Computed values

Compound  Space group  Case  Theory  Remark  Calculated E_gap [eV]  observed
Pt4Bi3SbSe4  Cm  -  LDA  -  0.00  -
FeIrCo4  Pmmm  (1 1 0) surface plane, 8.2 Å film  HSEsol  not the ground state  0.00  -
niobium(IV) telluride  P63/mmc  2D sheet, 3 layers  PBEsol+DMFT  -  0.00  bulk NbTe2 (phase not stated): band gap = 0 eV (metallic, no gap)
Mg3Y3Ir2Au  -  (10-10) surface slab, about 13 Å thick (on the ordered crystal's own axes), with Sc for the outermost Y  PBEsol  -  0.00  -
cesium vanadium trioxide  Pbcm  (0 1 0) surface plane, 18.2 Å film  HSE06  -  4.47  bulk CsVO3 (Pbcm): optical gap = 3.37 eV (powder, indirect transition, Tauc plot)
Na6CdGe2  C2/m  (0 1 0) surface plane, 10.4 Å film  vdW-DF-cx  -  0.00  -
BiAs3S6  P21/m  -  HSE06+D3  -  1.40  -
silver thioaluminate  Pna21  (1 0 0) surface plane, 16.4 Å film  PBEsol  -  1.67  AgAlS2 (I-42d): band gap = 3.19 eV (the energy of the direct band-edge exciton, at 300 K, by thermoreflectance spectroscopy, on a single crystal)
BaCu2P4  Fddd  -  HSE06  -  0.73  -
ScAu5  P-62m  (10-10) surface plane, 13.0 Å film  PBEsol  -  0.00  -
ScMoO4F  C2/m  (0 0 1) surface plane, 14.8 Å film  HSE06  -  5.39  -
ScWN3  P21/m  (0 0 1) surface plane, 7.5 Å film  PBEsol  -  1.94  -
CoPt3  I4/mmm  -  PBEsol+DMFT  -  0.00  -
ZnInSiN3  Cc  -  mTASK  -  2.54  -
Rh3Ni2CuAl6  C2/m  (0 0 1) surface plane, 12.4 Å film  PBEsol  -  0.00  -
SrIrNiSb2  P4/nmm  (1 0 0) surface plane, 6.8 Å film  PBEsol  -  0.00  -
HfMoN2  Pnma  (1 0 0) surface plane, 5.4 Å film  HSE06  -  0.00  -
CoPd2  C2/m  (1 0 0) surface plane, 9.7 Å film  HISS  -  0.00  -
ordered In0.25Al0.75As0.125P0.125Sb0.75  Cm  -  M06  -  1.20  -
NbV3Se8  Imm2  -  PBEsol+DMFT  -  0.00  -
HfTiCu  I4mm  -  HSE06  -  0.00  -
Y3Sc2  R-3m  (11-20) surface plane, 5.1 Å film  HSE06  -  0.00  -
HfPt2Si2  I4/mmm  -  r2SCAN  -  0.00  -
In3NP2  Cmc21  (1 1 0) surface plane, 11.5 Å film  HSE06  -  1.46  -